Simulation summary

trigonal barium disilicide (P3̄m1, No. 164) (sheared by +1.8% between the [0001] and [11̄00] axes) was studied in HSE, where its density of states within about 0.2 eV of the Fermi energy equals 0.203 states/eV per atom, its average v_F equals 6.230 10⁵ m/s, its strain energy equals 1.345 meV/atom and its shear stress σ_s equals 0.936 GPa.

ZrPb2CGe2 (I-4m2) was studied in SevenNet-0 (machine-learned potential) (remark: doubtful: it relaxed to a cell whose proportions differ from the given one's by over 8%; without LO-TO splitting), where its maximum zone-center phonon frequency (no LO-TO splitting) equals 439 cm⁻¹.

tetragonal tantalum arsenide (I4₁md, No. 109) (sheared by +1.5% between the [001] and [110] axes) was studied in vdW-DF2 (remark: without LO-TO splitting), where its maximum zone-center phonon frequency (no LO-TO splitting) equals 234 cm⁻¹. In the lab, TaAs (I41md) shows a highest zone-centre phonon of 261 cm⁻¹ (at room temperature, by polarised Raman scattering, on a single crystal).

LiInO2 (I41/amd) was studied in evGW0@r2SCAN, where its computed band gap equals 3.67 eV. Experimentally, it has a band gap of 4.0 eV (tetragonal, powder, UV-vis diffuse reflectance).

tetragonal Pt₂MnSc (I4/mmm, No. 139) was studied in SevenNet-l3i5 (machine-learned potential) (remark: without LO-TO splitting), where its maximum zone-center phonon frequency (no LO-TO splitting) equals 234 cm⁻¹.

Within MACE-MPA-0 (machine-learned potential), TaMoIrPt (Pmmm) is found to have a formation energy of -0.50 eV atom⁻¹.

orthorhombic aluminium phosphide (Cmc2₁, No. 36) was studied in PET-OMAD-S (machine-learned potential), where its Debye temperature from elastic wave velocities equals 502.5 K. In the lab, AlP (F-43m) shows a Debye temperature of 687 K (300 K).

monoclinic Hf₂TiS₂Se₄ (C2, No. 5) was studied in r2SCAN+rVV10, where its lowest zone-centre optic mode frequency (negative when imaginary) equals 57.13 cm⁻¹.

Within HSE, rhombohedral SnPbPt₂Zr₂ (R3m, No. 160) is found to have a computed band gap of 1.18 eV.

Within HISS, tetragonal AuNb₂Hf (P4/mmm, No. 123) (remark: doubtful) is found to have an average v_F of 3.932 10⁵ m/s.

tetragonal Co₂LuGe₂ (I4/mmm, No. 139) (+3% axial strain in the [001] direction) was studied in LDA, where its density of states within about 0.2 eV of the Fermi energy equals 0.505 states/eV per atom, its strain energy equals 5.977 meV/atom and its uniaxial stress (+ tensile, − compressive) equals 4.838 GPa.

Within SCAN, orthorhombic lithium selenide (Fdd2, No. 43) is found to have a computed lowest direct band-gap energy E_dir of 3.556 eV.

monoclinic SnIrSe₄ (C2/m, No. 12) (biaxially strained by +1.6% in the (100) plane) was studied in HSE06+D3(BJ), where its average volume per atom equals 22.1 Å3/atom.

Within GGA-PBEsol, ZrRh3B (Pm-3m) is found to have an average volume per atom of 13.7 Å3/atom.

monoclinic Sr₂LiNa₃O₄ (Cm, No. 8) (biaxially strained by +2% in the (100) plane) was studied in GGA-PBEsol, where its lowest zone-centre optic mode frequency (negative when imaginary) equals 89.79 cm⁻¹, its average high-frequency dielectric constant equals 3.436 and its isotropically averaged refractive index n(λ → ∞) equals 1.853.

tetragonal Ca₄AsSbO (I4mm, No. 107) (biaxially strained by -0.8% in the (100) plane) was studied in MACE-MPA-0 (machine-learned potential) (remark: without LO-TO splitting), where its maximum zone-center phonon frequency (no LO-TO splitting) equals 372 cm⁻¹.